Computed values

At the PBE level, BiSbO4 (space group Cmmm) (+2.4% uniaxial deformation along [010], cell otherwise fixed) (remark: without LO-TO splitting) shows a highest optical phonon frequency at Γ of 658 1/cm. In the lab, unstrained BiSbO4 (C2/c) shows a highest zone-centre phonon of 783 cm⁻¹ (powder, Raman).
According to PET-OMat-S (machine-learned potential), In5GaPBi5 (space group Pmm2) (remark: doubtful: it includes the strain energy of another functional's geometry) has a ΔEf of 0.09 eV/atom.
According to MACE-MPA-0 (machine-learned potential), NiCd2Al (space group Pm) has an arithmetic mean of the Voigt and Reuss shear moduli of 21.15 GPa, a VRH Young's modulus of 56.29 GPa, an isotropic Poisson ratio (VRH) of 0.330, a polycrystalline longitudinal elastic wave velocity vl of 3.427 km s⁻¹, a speed of sound (shear waves, polycrystal) of 1.725 km s⁻¹ and a Debye temperature derived from elastic moduli of 219.2 K.
According to PBEsol+D3(BJ), Sr3AsSb (space group Pm-3m) (external pressure of 0.5 GPa) (remark: doubtful: the gap is so narrow that the bands may be inverted) has a conduction-band effective mass of 0.03 m_0.
At the PBE level, alpha-Fe (+1.2% [001] uniaxial strain) shows a magnetization M of 2.09 μ_B/atom. Measurements on unstrained Fe (Im-3m) find a saturation moment per atom of 2.2 μB (bulk).
At the r2SCAN+rVV10 level, CsKY2Cd2N4 (space group I-42m) (biaxial ε∥ = +1.6%, (001) plane) shows a calculated Eg (direct) of 1.302 eV.
At the PBE level, Co2CuAl (space group P-6m2) shows a mean atomic volume of 11.9 Å3/atom.
According to SevenNet-l3i5+D3(BJ) (machine-learned potential), YNiSb (space group F-43m) has a mean atomic volume of 20.7 Å3/atom. Experimentally, YNiSb (F-43m) has a volume of 20.96 Å³/atom (diffraction).